Calculated properties

crystal  symmetry  system  functional  remark  result  expt.
Mg3HgS4  Cmmm  -  SCAN  -  theoretical minimum direct band gap 0.488 eV  -
ordered MgSe0.25Te0.75  I-42m  +0.8% equibiaxial strain in (001)  DFT-HSE06  -  theoretical minimum direct band gap 3.037 eV  -
CuCdAlS3  Cm  -  DD-r2SCANH  -  theoretical minimum direct band gap 2.288 eV  -
ordered Ga0.4Al0.6N  R3m  -1.2% equibiaxial strain in (0001)  DFT-r2SCAN  -  theoretical minimum direct band gap 3.458 eV  Ga0.4Al0.6N (alloy, wurtzite, P63mc): band gap = 4.72 eV (film, 295 K, optical transmission)
zinc blende BeS  F-43m  uniaxial [001] strain of +2%  DFT (LDA)  -  theoretical minimum direct band gap 5.349 eV  -
Rb2TeBr4  I4/mmm  -  DFT-r2SCAN  -  theoretical minimum direct band gap 2.115 eV  -
Ba2CdB2O6  C2/m  +2% uniaxial strain along [010]  evGW0@r2SCAN  -  theoretical minimum direct band gap 5.629 eV  -
black orthorhombic CsPbI3  -  -2.4% strain along [100], no Poisson relaxation  DFT-r2SCAN  -  theoretical minimum direct band gap 2.902 eV  -
Ag3Tl2BiO6  C2/m  -0.8% equibiaxial strain in (100)  DFT-HSE06  -  theoretical minimum direct band gap 2.529 eV; total energy per atom referenced to zero strain 0.724 meV per atom; mean biaxial stress (tension positive) -0.853 GPa  -
AlBN2  P-4m2  shear strain of +2.25% between the [100] and [001] directions  RS-DDH  -  theoretical minimum direct band gap 4.801 eV  -
K4H2ClBr  P2/m  at 6 GPa  evGW0@r2SCAN  -  theoretical minimum direct band gap 7.584 eV  -
Na2TlInI4  P2/m  -  r2SCAN+rVV10  -  theoretical minimum direct band gap 2.751 eV  -
LiNbO3-type ZnSnO3  R3c  -  B1WC  -  theoretical minimum direct band gap 2.945 eV  band gap = 3.4 eV
Ba2CdBi2  Cmc21  -  WC  doubtful: the gap is so narrow that the bands may be crossed or inverted  theoretical minimum direct band gap 0.079 eV  -
ordered Cd0.5Zn0.5S0.5Se0.5  P3m1  -  SCAN0  -  theoretical minimum direct band gap 3.115 eV  Cd0.5Zn0.5S0.5Se0.5 (wurtzite, P63mc): band gap = 2.45 eV (film, 300 K, optical transmission)
ordered Na0.5Li0.5InTe2  I-4  shear strain of +1.5% between the [001] and [100] directions  DFT-HSE06  -  theoretical minimum direct band gap 2.159 eV  -
Pb3ZrTi2O9  P4mm  -  DFT-HSE06  -  theoretical minimum direct band gap 3.968 eV  -
GeSi7  Pmm2  +3% uniaxial strain along [001]  GAM  -  theoretical minimum direct band gap 1.124 eV  -
GaAlN2  R-3m  +2.25% uniaxial strain along [0001]  mBJ  -  theoretical minimum direct band gap 3.737 eV  -
AgTl2GaF6  P-3m1  -  DFT-PBEsol  -  theoretical minimum direct band gap 3.146 eV  -
K2TeO3  P321  -  DFT-r2SCAN  -  theoretical minimum direct band gap 4.057 eV  -
CsTl2TaO4  Cm  -  TPSSh  -  theoretical minimum direct band gap 4.129 eV  -
RbMgAgTe2  I-4m2  +1% uniaxial strain along [001]  GW (G0W0 from HSE06)  -  theoretical minimum direct band gap 2.831 eV  -
Ga4BSb5  Imm2  -  DFT-HSE06  -  theoretical minimum direct band gap 0.671 eV; hole conductivity effective mass (directional harmonic mean) 0.100 m_0  -